Simulation summary

Sr3Cu2WO9 (P-3m1)
functional: r²SCAN+U
shear modulus G: 89 GPa
Young's modulus: 224 GPa

cubic Be8Pd7Fe (Pm-3m)
functional: r2SCAN
shear modulus G: 98.8 GPa
Young's modulus: 253 GPa

orthorhombic RuGdO3 (Cmcm)
functional: r2SCAN
shear modulus G: 81 GPa
Young's modulus: 217 GPa

orthorhombic TiGaIn3Fe6MnO18 (Pnn2)
functional: r²SCAN+U
shear modulus G: 73 GPa
Young's modulus: 193 GPa

orthorhombic ScYS3 (Pnma)
functional: r2SCAN
shear modulus G: 39 GPa
Young's modulus: 100 GPa

TaNb4Fe4Ge4 (I4/m)
functional: r2SCAN
shear modulus G: 72 GPa
Young's modulus: 191 GPa

antifluorite Be2Si
functional: r2SCAN
shear modulus G: 59.8 GPa
Young's modulus: 150 GPa

hexagonal Re2Cr2LiF15 (P6322)
functional: r²SCAN+U
shear modulus G: 25 GPa
Young's modulus: 59 GPa

rhombohedral AgAsO3 (R-3)
functional: r2SCAN
shear modulus G: 32 GPa
Young's modulus: 88 GPa

orthorhombic lithium iron(III) pyrophosphate (Aem2)
functional: r²SCAN+U
shear modulus G: 24 GPa
Young's modulus: 60 GPa

triclinic HC(NH2)2FeS2 (P-1)
functional: r²SCAN+rVV10
shear modulus G: 7 GPa
Young's modulus: 18 GPa

cubic cuprous oxide (Pn-3m)
functional: r2SCAN
shear modulus G: 7.6 GPa
Young's modulus: 22.3 GPa
measured: shear modulus 10.35 GPa (Cu2O type, Hill average from single-crystal elastic constants, ultrasonic pulse), Young's modulus 30.1 GPa

MgMn2Zn (F-43m)
functional: r2SCAN
shear modulus G: 43 GPa
Young's modulus: 107 GPa

cubic BiAuBa2 (Fm-3m)
functional: r²SCAN+rVV10
shear modulus G: 17 GPa
Young's modulus: 45 GPa

rhombohedral ReMgF6 (R-3)
functional: r2SCAN
shear modulus G: 27 GPa
Young's modulus: 58 GPa

hexagonal ReWN2 (P63/mmc)
functional: r2SCAN
shear modulus G: 177 GPa
Young's modulus: 460 GPa